Calculated properties

AlMn3Pt12 (space group P4/mmm, no. 123) was studied in r2SCAN, where its V/N equals 14.9 Å³ per atom.

Al4TaZn (space group Pmmm, no. 47) was studied in r2SCAN, where its V/N equals 15.8 Å³ per atom.

Within r2SCAN, Cu2IrTi3 (space group Cmmm, no. 65) is found to have a V/N of 14.4 Å³ per atom.

Within r2SCAN, Ag4LaY3 (space group P4/mmm, no. 123) is found to have a V/N of 24.7 Å³ per atom.

C28H34CdN6O10 (space group P-1, no. 2) was studied in r2SCAN+rVV10, where its V/N equals 9.0 Å³ per atom.

Within r2SCAN, Hf4Ru5Ti (space group P4/mmm, no. 123) is found to have a V/N of 16.4 Å³ per atom.

In3MoNi12 (space group P4/mmm, no. 123) was studied in r2SCAN, where its V/N equals 12.3 Å³ per atom.

Bi4S9Sb2 (space group C2/c, no. 15) was studied in r2SCAN+rVV10, where its V/N equals 27.7 Å³ per atom.

CuIrTi2 (space group Fm-3m, no. 225) was studied in r2SCAN, where its V/N equals 14.6 Å³ per atom.

Within r2SCAN, Cu4FeZn5 (space group P4/mmm, no. 123) is found to have a V/N of 12.5 Å³ per atom.

Pd5Cu (space group C2/m) was studied in r2SCAN, where its V/N equals 14.5 Å³ per atom.

AsNaSe3Sn (space group P21/m, no. 11) was studied in r2SCAN+rVV10, where its V/N equals 24.7 Å³ per atom.

Within r2SCAN+rVV10, FIrS (space group R3m, no. 160) is found to have a V/N of 15.7 Å³ per atom.

Mo5Ta6Zn (space group Immm, no. 71) was studied in r2SCAN, where its V/N equals 16.6 Å³ per atom.

Experimentally, C3H10BF4N (P21/m) has a volume of 8.81 Å³/atom (100 K, diffraction). Within r2SCAN+rVV10, C3H10BF4N (space group P21/m, no. 11) is found to have a V/N of 8.3 Å³ per atom.

Within r2SCAN, Sc2Cr2Co15 (space group R-3m) is found to have a V/N of 12.3 Å³ per atom.

GaSe8Zr4 (space group R-3m, no. 166) was studied in r2SCAN+rVV10, where its V/N equals 25.6 Å³ per atom.

EuN2Pa (space group R-3m, no. 166) was studied in r2SCAN, where its V/N equals 16.1 Å³ per atom.

Within r2SCAN, NiPdTe2 (space group P-1, no. 2) is found to have a V/N of 22.2 Å³ per atom.

InTeF (space group P21/m) was studied in r2SCAN+rVV10, where its V/N equals 24.9 Å³ per atom.

Within r2SCAN, La4Ru2Zn3 (space group C2/m, no. 12) is found to have a V/N of 24.8 Å³ per atom.

Within r2SCAN+rVV10, CsGaTe3Yb (space group Cmcm, no. 63) is found to have a V/N of 36.8 Å³ per atom.

CuTa2O6 (space group C2/m) was studied in r2SCAN+U, where its V/N equals 12.1 Å³ per atom.

C13H18N2O (space group P21, no. 4) was studied in r2SCAN+rVV10, where its V/N equals 8.1 Å³ per atom.

Cr4F11O (space group P1, no. 1) was studied in r2SCAN+U, where its V/N equals 11.4 Å³ per atom.

Co6SbZr12 (space group Im-3, no. 204) was studied in r2SCAN, where its V/N equals 19.3 Å³ per atom.

Bi4Rh (space group P4/nbm, no. 125) was studied in r2SCAN+rVV10, where its V/N equals 26.9 Å³ per atom.

Within r2SCAN, BPd6Sr2Zn (space group R-3m, no. 166) is found to have a V/N of 18.5 Å³ per atom.

Rh5TaZr6 (space group Immm, no. 71) was studied in r2SCAN, where its V/N equals 17.9 Å³ per atom.

Within r2SCAN, AlIrRuSc (space group F-43m, no. 216) is found to have a V/N of 14.8 Å³ per atom.

Within r2SCAN+U, La15Ni8O32 (space group Cm, no. 8) is found to have a V/N of 13.5 Å³ per atom.

Au2Cu3Ga2 (space group C2/m, no. 12) was studied in r2SCAN, where its V/N equals 14.3 Å³ per atom.